Simulation summary

thulium orthotantalate (P2/c) by HSE06 (remark: 4f levels left out) => theoretical band gap 5.7 eV
α-magnesium silver antimonide by r2SCAN => theoretical band gap 0.2 eV [experiment: band gap = 0.16 eV (estimate from experiment)]
NaLaSe2 (R-3m) by G0W0 with spin-orbit coupling => theoretical band gap 3.3 eV
Ca5TaN5 (Pbcm) by HSE06 => theoretical band gap 2.5 eV
lithium hexachlorozirconate (P-31m) by HSE06 => theoretical band gap 4.5 eV
Be2Sn2As3P (C2) by HSE06 => theoretical band gap 1.4 eV
ZrRh2Cu (P4/mmm) by r2SCAN => theoretical band gap 0.0 eV
h-yttrium indate by HSE06 => theoretical band gap 3.6 eV [experiment: band gap = 3.8 eV (powder, diffuse reflectance edge)]
Tl4MgCl6 (Im-3m) by r²SCAN+rVV10 => theoretical band gap 3.1 eV
claudetite II (As2O3) (P21/c) by DD-r²SCANH with spin-orbit coupling => theoretical band gap 5.5 eV [experiment: band gap = 4.0 eV (monoclinic)]
Li4Ca2MgGe2N6 (C2/m) by r2SCAN => theoretical band gap 3.5 eV
SrMg3GeN4 (Cm) by TASK => theoretical band gap 2.3 eV